When the Hg-Cd compound Hg2Cd in I4/mmm is calculated with r²SCAN, the theoretical band gap with spin-orbit coupling is 0.00 eV. We ran r²SCAN on strontium ruthenium gallium nitride (Sr2RuGaN) in P4/mmm and found that its plasma frequency is 4.46 eV, its rms Fermi velocity is 6.39 ×10⁵ m/s, its resistivity times mean free path is 16.6 ×10⁻¹⁶ Ω m², its lowest plasma frequency is 4.34 eV, its highest plasma frequency is 4.51 eV and its resistivity times mean free path along best axis is 16.4 ×10⁻¹⁶ Ω m². We ran r²SCAN on Sc6P2S in P2_1/c and found that its reflectance (450 nm) is 33 %, its reflectance (550 nm) is 37 %, its reflectance (633 nm) is 39 % and its reflectance (650 nm) is 39 %. We ran r²SCAN on yttrium gallium tin oxide (Y4GaSnO) in Cmcm and found that its states at the Fermi level is 0.63 per eV per atom. As measured, AuAg3Te2 (I4132) has a band gap of 0.58 eV (cubic petzite, powder, 300 K, UV-Vis-NIR diffuse reflectance). We ran r²SCAN on petzite (AuAg3Te2) and found that its r2SCAN gap without the coupling is 0.31 eV. When double perovskite IrCuLa2O6 in P-1 is calculated with r2SCAN+U, the volume is 13 Å³ per atom. When NiCu2Au in I4/mmm is calculated with r²SCAN, the quadrupole coupling size (Cu) is 4.94 MHz and the highest NQR line (Cu) is 2.47 MHz. When C4H16In2N2S7Sb2 in C2/c is calculated with r2SCAN+rVV10, the electron mass within layers is 1.4 m_e, the electron density of states mass is 4.0 m_e, the effective density of conduction states at 300 K is 2e+20 per cm³, the distance to the next conduction band is 0.00 eV, the hole mass is 3.2 m_e and the hole mass within layers is 3.0 m_e. We ran r²SCAN on silver gold antimonide (Ag6AuSb) in P4/mmm and found that its electrons per atom (filled shells, Sb 5p) is 3.8 and its band centre from the Fermi level (filled shells, Sb 5p) is -3.68 eV. We ran r2SCAN+U+rVV10 on rubidium potassium tungsten chloride (Rb2KWCl8) in P-1 and found that its field gradient Vzz (Rb) is 3.21 ×10²¹ V/m², its field gradient's asymmetry (Rb) is 0.30, its quadrupole coupling size (Rb) is 10.3 MHz, its highest NQR line (Rb) is 5.25 MHz, its field gradient Vzz (K) is -4.43 ×10²¹ V/m² and its field gradient's asymmetry (K) is 0.46. We ran r²SCAN on the Ba-Sr-Mg compound Ba4SrMg in P4/mmm and found that its site moments (Mg) is 0.14 μB. When CrCsP2SeS6 in C2 is calculated with r2SCAN+rVV10, the quadrupole coupling size (Cr) is 1.56 MHz, the highest NQR line (Cr) is 0.797 MHz, the field gradient Vzz (P) is 2.20 ×10²¹ V/m², the field gradient's asymmetry (P) is 0.41, the field gradient Vzz (Se) is -47.9 ×10²¹ V/m² and the field gradient's asymmetry (Se) is 0.47.